First-principles data

| formula | space group | system | method | calculated E_g (direct) [eV] | measured |
|---|---|---|---|---|---|
| 2H-CuScO2 | P63/mmc, #194 | +3.38% shear deformation between [0001] and [11-20] | HSE06 | 3.774 | unstrained CuScO2 (3-layer polytype, R-3m): optical gap 3.88 eV (powder, UV-vis absorption spectra) |
| molybdenum dichloride dioxide (MoO2Cl2) | Cc, #9 | - | HSE06 | 3.177 | - |
| W2InLuO8 | P-3m1, #164 | constrained to the ScInW2O8 lattice | HSE06 | 5.056 | - |
| YWN3 | P21/m | - | rev-vdW-DF2 | 1.404 | - |
| ordered In1.5Al0.5O3 | P-6m2, #187 | +0.8% uniaxial strain parallel to [11-20] | GW (G₀W₀@HSE06) | 3.742 | - |
| SrBaSi | F-43m, #216 | - | TASK | 0.846 | - |
| FrTl2NbS4 | I-42m | +0.8% uniaxial strain along [110] | HSE06 | 3.347 | - |
| GaAl2N3 | P63mc | -1% biaxial strain in the (0001) plane | HSE06 | 4.626 | GaAl2N3 (alloy, P63mc): band gap 4.87 eV (film, optical transmittance and reflectance) |